First-principles data

r2SCAN predicts that Mn2BiVO6 (space group Cmcm) has a largest spin moment on one atom of 4.470 μB. PBE+U gives Co6CrO8 (space group P-1) a largest spin moment on one atom of 2.880 μB. r2SCAN predicts that CuCoV2O7 (space group C2) has a largest spin moment on one atom of 2.650 μB. Experiment gives unstrained NaMnO2 (P-1) an ordered moment of 2.92 μB (for Mn, neutron powder diffraction). PBE gives NaMnO2 (space group P-1) (-2% biaxial strain in the (001) plane) a largest spin moment on one atom of 3.750 μB. LDA predicts that InCrBr3 (space group P21/c) (biaxial ε_∥ = -0.5%, (001) plane) has a largest spin moment on one atom of 4.058 μB. PBE predicts that AgCrSeTe (space group R3m) has a largest spin moment on one atom of 2.768 μB. vdW-DF-C09 gives LiCo3O6 (space group C2/m) (+1% biaxial strain in the (001) plane) a largest spin moment on one atom of 0.537 μB, an energy relative to the unstrained cell of 2.525 meV/atom and a mean in-plane stress, positive in tension of 3.943 GPa. PBE gives Cd3CoSe2S2 (space group Amm2) (spins antiparallel between neighbouring (001) planes) a largest spin moment on one atom of 2.275 μB and an energy relative to the ferromagnetic start of -32.31 meV per Co atom. PBEsol predicts that CuCrSnS4 (space group Imma) (+1.5% shear strain between [100] and [001]) has a largest spin moment on one atom of 2.513 μB, an energy relative to the unstrained cell of 0.660 meV/atom and a shear stress of 0.760 GPa. HSE03 gives AgCrTe2 (space group P-3m1) a largest spin moment on one atom of 3.559 μB. PBE gives Lu2Mn5Ga9 (space group I4/mmm) a largest spin moment on one atom of 3.180 μB. HSE06 predicts that BiVSe4 (space group P-6m2) (+1.5% biaxial strain in the (0001) plane) has a largest spin moment on one atom of 1.441 μB.